Computed values

In3Al2Ga2P2As5 [Cm, no. 8] | PBEsol | volume 24 Å³/atom
A15 Mo3Pt | PET-MAD-S 1.6 (machine-learned potential) | volume 16 Å³/atom; vs expt.: volume = 15.50 Å³/atom (diffraction)
Ba4Bi2S [I4/mmm, no. 139], at 4.5 gigapascals | PBE0 | calculated band gap 1.6 eV
FePd4In5 [P4/mmm, no. 123] | PBEsol | net magnetic moment 0.2 μB/atom
Sc6C [P-31m] | SOGGA | volume 21 Å³/atom
NiCu2Sn4 [C2/m, no. 12] | r²SCAN | formation energy 0.0 eV/atom
MgSc4Ir2 [R-3m, no. 166] | MACE-MPA-0 (machine-learned potential) | shear modulus (Hill average) 20.91 GPa | Young's modulus (Hill average) 58.46 GPa | elastic constant C11 124.6 GPa | elastic constant C12 96.19 GPa | elastic constant C13 74.65 GPa | elastic constant C33 120.8 GPa
NaHgSe [C2/m, no. 12], uniaxial strain ∥ [001]: +2%, transverse dimensions constant | B3PW91 | calculated band gap 2.3 eV
Al6AsN5 [P31m] | LAK | mean electron effective mass 0.31 m_e
Hf3Si3N8 [C2, no. 5], +0.5% equibiaxial strain in (001) | PBEsol | volume 12 Å³/atom
CuHfF6 [R-3, no. 148] | vdW-DF-cx (remark: doubtful: it includes the strain energy of another functional's geometry) | formation energy -3.0 eV/atom
Ru3As [Pm-3n, no. 223], lattice parameters set to Fe3As values | r²SCAN | calculated band gap 0.0 eV
TiIr2Ga [Fm-3m] | rSCAN | density of states within about 0.2 eV of the Fermi level 1.210 states/eV per atom | mean Fermi velocity 1.905 10⁵ m/s
Mo3Pt5 [Pmm2], +3.6% uniaxial strain along [100], other dimensions held | r²SCAN | density of states within about 0.2 eV of the Fermi level 0.788 states/eV per atom | uniaxial stress, positive in tension 12.16 GPa
KRuO3 [R-3] | SCAN | density of states within about 0.2 eV of the Fermi level 0.483 states/eV per atom
CuSnNS [R-3m] | PET-OMat-S (machine-learned potential) | formation energy 0.0 eV/atom